First-principles data

monoclinic Mn-Rh compound MnRh2 (C2/m)
functional: r²SCAN+rVV10
remark: not the ground state
volume: 14 Å^3/atom

monoclinic RbK3N4F2 (Cm), pressure: 15 GPa
functional: DFT (PBEsol)
volume: 14 Å^3/atom

monoclinic Sc-Zn-Al compound Sc2Zn3Al (Cm)
functional: SG4
volume: 17 Å^3/atom

trigonal VTi2SiC4 (P3m1)
functional: HSE06 hybrid DFT
volume: 12 Å^3/atom

cubic Mg2Sc6NO (Fm-3m)
functional: WC
volume: 18 Å^3/atom

Ga3AlPAs3 (P3m1), -2% biaxial strain in the (0001) plane
functional: DFT (PBEsol)
volume: 21 Å^3/atom

hexagonal magnesium aluminum boride (MgAl2B6) (P6/mmm)
functional: rSCAN
volume: 9 Å^3/atom

monoclinic Lu4Si3GeO14 (Pm)
functional: r²SCAN+rVV10
volume: 12 Å^3/atom

cubic CoSn2 (cobalt distannide) (Fm-3m)
functional: r²SCAN-L
volume: 20 Å^3/atom
lab value: CoSn2 (I4/mcm): volume = 18.42 Å³/atom (diffraction)

Zr2P2O (C2/m)
functional: DFT (PBEsol)
volume: 18 Å^3/atom

monoclinic magnesium cadmium mercury selenide (MgCdHg2Se4) (Pm)
functional: HSE06 hybrid DFT
volume: 29 Å^3/atom

trigonal barium hafnium vanadium oxide (BaHfV2O8) (P-3m1), (10-10) biaxial strain, ε = -1%
functional: PET-MAD-S 1.6 (machine-learned potential)
volume: 16 Å^3/atom

cubic GaVO4 (gallium vanadate) (F-43m)
functional: LDA+U
volume: 22 Å^3/atom

ScAl2N3 (P-6m2), -1.5% uniaxial strain along [1-100]
functional: HSE06 hybrid DFT
volume: 11 Å^3/atom

tetragonal W2GeSi3 (P4/mmm)
functional: BEEF-vdW
volume: 14 Å^3/atom

triclinic Ag2Zn2AlInSe6 (P1)
functional: DFT (PBEsol)
volume: 25 Å^3/atom